DFT results

Task: estimate the DFT (PBEsol) result for GaAl4PSb4 (space group R3m) (+3% biaxial strain in the (0001) plane) (remark: without LO-TO splitting).
Answer: highest optical phonon frequency at Γ 408 cm-1

Task: estimate the hybrid DFT (HSE06) result for LuTiN2 (space group R-3m) (remark: without LO-TO splitting).
Answer: highest optical phonon frequency at Γ 620 cm-1

Task: estimate the hybrid DFT (HSE06) result for D019 WIr3 (remark: without LO-TO splitting).
Answer: highest optical phonon frequency at Γ 206 cm-1

Task: estimate the DFT (PBEsol) result for Mo2Si (space group I4/mcm) (+1.8% shear strain between [100] and [001]) (remark: without LO-TO splitting).
Answer: highest optical phonon frequency at Γ 483 cm-1

Task: estimate the DFT (PBEsol) result for GeSn9 (space group R3m) (+3% biaxial strain in the (0001) plane, other dimensions held) (remark: without LO-TO splitting).
Answer: highest optical phonon frequency at Γ 194 cm-1

Task: estimate the HISS result for HfPtAg (space group I4mm) (remark: without LO-TO splitting).
Answer: highest optical phonon frequency at Γ 189 cm-1

Task: estimate the SevenNet-0+D3(BJ) (machine-learned potential) result for Bi3AsSe6 (space group R3m) (+1% biaxial strain in the (0001) plane) (remark: without LO-TO splitting).
Answer: highest optical phonon frequency at Γ 178 cm-1

Task: estimate the hybrid DFT (HSE06) result for CaNiCu2 (space group R3m) (remark: without LO-TO splitting).
Answer: highest optical phonon frequency at Γ 248 cm-1

Q: What does BEEF-vdW give for Ca2MgAsClI2 (space group Pm) (remark: without LO-TO splitting)?
A: The highest optical phonon frequency at Γ is 320 cm-1.

Task: estimate the PET-OMAD-S (machine-learned potential) result for NiAs-type nickel(II) telluride (space group P63/mmc) (remark: without LO-TO splitting).
Answer: highest optical phonon frequency at Γ 213 cm-1

Task: estimate the DFT (r2SCAN) result for Pb4MgS5 (space group R-3m) (remark: without LO-TO splitting).
Answer: highest optical phonon frequency at Γ 285 cm-1

Q: What does DFT (r2SCAN) give for In4Sb3Se (space group Pmm2) (remark: without LO-TO splitting)?
A: The highest optical phonon frequency at Γ is 147 cm-1.

Q: What does DFT (r2SCAN) give for La2CoRh2Ni (space group C2/m) (+0.8% uniaxial strain along [010]) (remark: without LO-TO splitting)?
A: The highest optical phonon frequency at Γ is 233 cm-1.

Q: What does DFT (r2SCAN) give for SnZnSe2 (space group Cm) (remark: without LO-TO splitting)?
A: The highest optical phonon frequency at Γ is 231 cm-1.

Q: What does hybrid DFT (HSE06) give for LaScZn2 (space group P4/mmm) (remark: without LO-TO splitting)?
A: The highest optical phonon frequency at Γ is 189 cm-1.

In the lab, ZrS2 (1T trigonal, P-3m1) shows a highest zone-centre phonon of 334 cm⁻¹ (300 K, micro-Raman spectroscopy).
Task: estimate the DFT (PBEsol) result for ZrS2 (zirconium disulfide) (space group C2/m) (remark: without LO-TO splitting).
Answer: highest optical phonon frequency at Γ 394 cm-1

Measurements on LiIO3 (P63) find a highest zone-centre phonon of 848 cm⁻¹ (single crystal, E1 polar mode, Raman).
Q: What does DFT (r2SCAN) give for LiIO3 (space group P63) (remark: without LO-TO splitting)?
A: The highest optical phonon frequency at Γ is 816 cm-1.

Task: estimate the DFT (PBEsol) result for LuNbO4 (lutetium niobate) (space group F-43m) (remark: without LO-TO splitting).
Answer: highest optical phonon frequency at Γ 960 cm-1

Task: estimate the HISS result for CaCuSb (space group P63/mmc) (on the lattice of CaCuAs) (remark: without LO-TO splitting).
Answer: highest optical phonon frequency at Γ 282 cm-1

Q: What does HISS give for NaRhTe2 (space group R-3m) (remark: without LO-TO splitting)?
A: The highest optical phonon frequency at Γ is 220 cm-1.

Q: What does r2SCAN+D3(BJ) give for RbSc2Cl7 (space group Cmmm) (-1.5% biaxial strain in the (001) plane) (remark: without LO-TO splitting)?
A: The highest optical phonon frequency at Γ is 330 cm-1.

Task: estimate the PET-OMAD-S+D3(BJ) (machine-learned potential) result for SiSSe (space group Ima2) (remark: doubtful: it relaxed to a cell whose proportions differ from the given one's by over 8%; without LO-TO splitting).
Answer: highest optical phonon frequency at Γ 574 cm-1

Q: What does r2SCAN+D3(BJ) give for Hf2S3Se (space group Pm) (-1.5% biaxial strain in the (100) plane) (remark: without LO-TO splitting)?
A: The highest optical phonon frequency at Γ is 333 cm-1.

Q: What does DFT (PBEsol) give for MgPdAgIn (space group F-43m) (remark: without LO-TO splitting)?
A: The highest optical phonon frequency at Γ is 232 cm-1.